Calculated properties

Calculations on the (101) surface of CuGa2Te4 [I-42m] (10.3 Å film) with r²SCAN+D4+SOC yield an electronic density of states near the Fermi level (within about 0.2 eV) of 0.584 states/eV per atom.
With r2SCAN, we obtain for Ni₂PdPtFe₂ (110) [P4/mmm] (3.7 Å film) a total magnetic moment per atom of 1.46 Bohr magnetons per atom.
Calculations on the (100) surface of Nb2Se [C2/m] (13.9 Å film) with HSE06 yield an electronic density of states near the Fermi level (within about 0.2 eV) of 0.350 states/eV per atom.
As measured, undoped InSe (layered bulk crystal, polytype not specified, R3m) has a band gap of 1.35 eV (optical transmission). With TPSSh, we obtain for an Al substitutional on In (site 2 of 2) in 3R-indium monoselenide (25% Al) a computed maximum bandgap in the neighbourhood of the Fermi energy of 1.521 eV and a computed energy gap between occupied and unoccupied states of 1.521 eV.
With r2SCAN, we obtain for TlScGeCl₆ [P312] a direction-averaged hole mass mh (harmonic mean) of 2.781 mₑ.
With r²SCAN+rVV10, we obtain for Ni₂Zr₂GeSb [I4̄2d] an electronic density of states near the Fermi level (within about 0.4 eV) of 0.380 states/eV per atom.
Calculations on ordered Mg₀.₅Cd₀.₅Se₀.₂₅Te₀.₇₅ [Amm2] with PBEsol yield a polycrystalline longitudinal sound velocity of 3.502 km/s, a polycrystalline transverse sound velocity of 1.667 km/s and an elastic-constant Debye temperature TD of 175.8 K.
With r²SCAN0, we obtain for a neutral S vacancy (site 5 of 10) in Nb3S5 [P1] (32-atom cell) (remark: doubtful) a computed maximum bandgap in the neighbourhood of the Fermi energy of 0.695 eV and a computed energy gap between occupied and unoccupied states of 0.695 eV.
Calculations on a 2D slab of CdPb₃SSe₃ [Imm2] (1 layer) with rVV10 (remark: doubtful) yield a conduction band minimum below the vacuum level of 3.78 eV.
Calculations on a neutral vacant S site (site 1 of 2) in Cd₂OS [Cm] (32-atom cell, from the pure elements) with PBEsol yield a formation energy of 2.11 eV.
With SevenNet-0 (machine-learned potential), we obtain for Pt substituting for Cu (site 1 of 2) in Ti8MnCu3 [P4/mmm] (1 in 12) a substitutional energy of -1.49 eV.
Calculations on neutral antisite Sb on the Pt sublattice in PdPt₄MgSb [P4/mmm] (28-atom cell, from the pure elements) with revTPSS (remark: doubtful: it includes the strain energy of another functional's geometry) yield a formation energy of 0.54 eV.
With r²SCAN+SOC, we obtain for a W substitutional on In in L12 InPt₃ (1 in 8) a substitutional energy of -0.14 eV.
Calculations on ordered HfS₀.₂₅Se₀.₂₅Te₁.₅ [Pm] with GAM (remark: doubtful: it includes the strain energy of another functional's geometry) yield a formation enthalpy of -0.37 eV per atom.
Calculations on a Sn substitutional on Ge in Ga₄Cu₃Sr₂Ge [P4̄m2] (1 in 4) with r²SCAN+rVV10 yield an electronic density of states near the Fermi level (within about 0.4 eV) of 0.368 states/eV per atom.
With HSE06, we obtain for the (010) surface of Mg2Cd3S4Se [Imm2] (8.2 Å film) a computed smallest valence-to-conduction band gap at the same k-point of 2.743 eV.
Calculations on a Hg substitutional on Al (site 2 of 3) in Al₃B₅P₅As₃ [P3m1] (1 in 9) with PBEsol yield a substitutional energy of 1.53 eV.
With mBEEF, we obtain for InBa₂O₄ (001) [I4/mmm] (13.1 Å film) an electronic density of states near the Fermi level (within about 0.2 eV) of 1.161 states/eV per atom.
Calculations on BiBaLiI₃Cl₃ [P1] with SevenNet-l3i5 (machine-learned potential) yield a cell volume per atom of 36.8 Å^3/atom.
With PBEsol, we obtain for Sc₂AsS (112̄0) [R3̄m] (7.5 Å film) a WF of 3.69 eV.
Calculations on CoRhHfSc (110) [F4̄3m] (4.5 Å film) with HISS yield a WF of 3.86 eV.
Calculations on Al₅Ag [P4/mmm] with HSE06 yield an electronic density of states near the Fermi level (within about 0.4 eV) of 0.324 states/eV per atom.
Calculations on a Pd substitutional on W in barium tungstate [C2/c] (1 in 4) with PET-OMAD-S (machine-learned potential) yield a substitutional energy of 11.53 eV.
With r²SCAN-L, we obtain for a Zn substitutional on In in InPd₇ [Fm3̄m] (1 in 4) an electronic density of states near the Fermi level (within about 0.4 eV) of 1.196 states/eV per atom.
Calculations on a neutral vacant Y site in PdRhY₂ [P4/mmm] (32-atom cell) with r²SCAN+SOC yield an electronic density of states near the Fermi level (within about 0.4 eV) of 0.514 states/eV per atom.
Calculations on Ni₂MgP₂ [I4/mmm] with LDA yield an electronic density of states near the Fermi level (within about 0.4 eV) of 0.431 states/eV per atom.
Calculations on a Ga substitutional on Si (site 7 of 7) in Sn₈Si₇C [P1] (1 in 14) with PBEsol yield an electronic density of states near the Fermi level (within about 0.4 eV) of 0.169 states/eV per atom.
Calculations on InCo₂FeN [P2/m] with PBEsol+DMFT yield a largest local d moment surviving at long times in the paramagnet of 1.654 μ_B and a maximum instantaneous local moment of a d shell of 2.237 μ_B.
Calculations on a Cd substitutional on Ga (site 6 of 8) in ordered GaTe₀.₁₂₅Se₀.₆₂₅S₀.₂₅ [P1] (1 in 16) with TASK (remark: doubtful: the moment doesn't fit the electron count, so bands are partly filled on this k-mesh) yield a computed maximum bandgap in the neighbourhood of the Fermi energy of 1.161 eV and a computed energy gap between occupied and unoccupied states of 0.000 eV.
With PBEsol, we obtain for Pd₂RuSc₃ [P4/mmm] a cell volume per atom of 16.9 Å^3/atom.
With PBEsol, we obtain for a neutral vacant Co site (next to 7 Co and 5 Cu) in Cu₃Co₅ [Fmm2] (32-atom cell) an electronic density of states near the Fermi level (within about 0.4 eV) of 1.041 states/eV per atom, a degree of spin polarisation around EF of -65.61 %, a net spin magnetisation per cell of 30.61 μ_B and a highest spin moment of any atom of 1.683 μ_B.
With OFR2, we obtain for a neutral vacant Pd site (site 4 of 4) in AuPd₉Ta₂ [P4/mmm] (24-atom cell, from the pure elements) (remark: doubtful: it includes the strain energy of another functional's geometry) a formation energy of 2.10 eV.